First-principles data

Crystal & Space group & Case & Functional & Remark & Result & experiment \\
\hline
charge-compensated Co-doped HfO$_{2}$, space group Pbcn (No. 60), 9.38% cation-site doping, 4.69% of O sites vacant & - & fully relaxed, single Hf$_{29}$Co$_{3}$O$_{61}$ SQS & HSE06 on r²SCAN+rVV10 geometries & not checked against measurements & theoretical VBM–CBM gap (counting any defect levels) 3.92 eV & - \\
P42/nmc-phase Hf$_{0.5}$Zr$_{0.5}$O$_{2}$ whose cation sites are 6.25% Er and whose O sites are 1.56% vacant, the vacancies compensating the dopant & - & polar-phase (111) in-plane lattice, ε$_{∥}$ = -2%, this phase in its lowest-energy epitaxial orientation, single quasirandom Hf$_{15}$Zr$_{15}$Er$_{2}$O$_{63}$ supercell & DFT-LDA & not checked against measurements; 4f levels left out & theoretical VBM–CBM gap (counting any defect levels) 4.11 eV & - \\
wz-GaN with a cation-site Gd concentration of 33.3% & - & unstressed, one Ga$_{32}$Gd$_{16}$N$_{48}$ SQS, uniform polarity inversion across the flat-layer hexagonal state & HSE06 on r²SCAN+rVV10 geometries & 4f levels left out & theoretical VBM–CBM gap (at the transition state) 2.20 eV & - \\
antiparallel bilayer of BN in Ab Cb stacking & - & stacking order: bottom → top, anions: uppercase & rev-vdW-DF2 & not checked against measurements & theoretical VBM–CBM gap 4.11 eV & - \\
wurtzite GaN with 33.3% Mg and 16.7% Ta on the cation sublattice & - & unstressed, one Ga$_{24}$Mg$_{16}$Ta$_{8}$N$_{48}$ SQS, uniform polarity inversion across the flat-layer hexagonal state & HSE06 on r²SCAN+rVV10 geometries & - & theoretical VBM–CBM gap (at the transition state) 2.56 eV & - \\
magnesium-doped wurtzite ZnO (50% of cation sites) with dopants only in alternate basal planes & - & supercell of Zn$_{24}$Mg$_{24}$O$_{48}$, σ$_{ij}$ = 0 for all components & HSE06 on r²SCAN+rVV10 geometries & this method missed its lab check & theoretical VBM–CBM gap (counting any defect levels) 3.57 eV & - \\
Ti-doped orthorhombic Pbcn Hf$_{0.5}$Zr$_{0.5}$O$_{2}$ with 6.25% of cation sites doped & - & fully relaxed, single Hf$_{15}$Zr$_{15}$Ti$_{2}$O$_{64}$ SQS & HSE06 on r²SCAN+rVV10 geometries & not checked against measurements & theoretical VBM–CBM gap (counting any defect levels) 5.28 eV & - \\
P21/c-phase ZrO$_{2}$ doped with tin (3.12% of cations) and containing uncompensated oxygen vacancies (3.12% of oxygen sites) & - & fully relaxed, single Zr$_{31}$SnO$_{62}$ SQS & hybrid DFT (HSE06) & not checked against measurements & theoretical VBM–CBM gap (counting any defect levels) 2.43 eV & - \\
8-formula-unit perovskite SrTiO$_{3}$ cell containing 1 La and 1 Li in place of Sr atoms & - & lowest arrangement found, stress-free, space group Amm2 & DFT (PBEsol) & not checked against measurements & theoretical VBM–CBM gap 2.20 eV & - \\
cubic strontium germanate & Pm-3m, cubic & - & G0W0@PBEsol on r²SCAN+rVV10 geometries & not checked against measurements; its symmetry isn't settled & theoretical VBM–CBM gap 2.37 eV & band gap 2.7 eV (cubic perovskite) \\
Mg-doped monoclinic ZrO$_{2}$ (P21/c) with Mg on 3.12% of cation sites and charge-compensating vacancies on 1.56% of O sites & - & polar-phase (111) in-plane lattice, ε$_{∥}$ = 0%, this phase in its lowest-energy epitaxial orientation, single quasirandom Zr$_{31}$MgO$_{63}$ supercell & HSE06 on r²SCAN+rVV10 geometries & not checked against measurements; the monoclinic phase is strongly distorted & theoretical VBM–CBM gap (counting any defect levels) 5.40 eV & - \\
perovskite SrTiO$_{3}$:La,Al (1 La_Sr + 1 Al_Ti per 4 f.u.) & - & lowest-energy configuration found, (001) film under +2% biaxial strain, space group P1 & DD-PBE0 on r²SCAN+rVV10 geometries & not checked against measurements; for one orientation of the dopants & theoretical VBM–CBM gap 3.59 eV & - \\
monolayer MoSe2 on a polar monolayer of α-In2Se3-type In2S3 & - & 2×2 on √3×√3 cells, rotated by 30°, the polar layer strained to fit, the polar layer's dipole towards MoSe2, which lies on its fourfold side & optB86b-vdW & not checked against measurements & theoretical VBM–CBM gap 1.24 eV & - \\
Zn-W co-doped h-BN-like AlN (6.25% Zn, 2.08% W of cation sites), constrained to be planar & - & fully relaxed, single Al$_{44}$Zn$_{3}$WN$_{48}$ SQS & DFT (r2SCAN) & the same calculation in HSE06 missed its lab check & theoretical VBM–CBM gap (counting any defect levels) 1.33 eV & - \\
wz-AlN with a cation-site In concentration of 33.3% & - & (0001) epitaxial film, biaxial strain of +1%, alloy modelled by one Al$_{32}$In$_{16}$N$_{48}$ SQS, spatially uniform P reversal passing through hexagonal BN-like layers & HSE06 on r²SCAN+rVV10 geometries & - & theoretical VBM–CBM gap (at the transition state) 2.90 eV & - \\
Cd:HfO$_{2}$ in the antipolar Pbca phase, 3.12 cation% Cd, with compensating V_O on 1.56% of O sites & - & fully relaxed, single Hf$_{31}$CdO$_{63}$ SQS & HSE06 on r²SCAN+rVV10 geometries & not checked against measurements & theoretical VBM–CBM gap (counting any defect levels) 4.86 eV & - \\